Simulation summary

Q: What does PBEsol give for VGaF6 (R-3) (+0.75% biaxial strain in the (0001) plane)?
A: The volume is 12 Å³/atom.

Task: estimate the PBEsol result for K2N2Cl (C2/m).
Answer: volume 23 Å³/atom

Q: What does HSE06 give for Li3Cl2At (Imm2) (+1.2% biaxial strain in the (001) plane)?
A: The volume is 25 Å³/atom.

Q: What does MACE-MPA-0 (machine-learned potential) give for BeO (F-43m)?
A: The volume is 7 Å³/atom.
Experimentally, BeO (P63mc) has a volume of 6.90 Å³/atom (diffraction).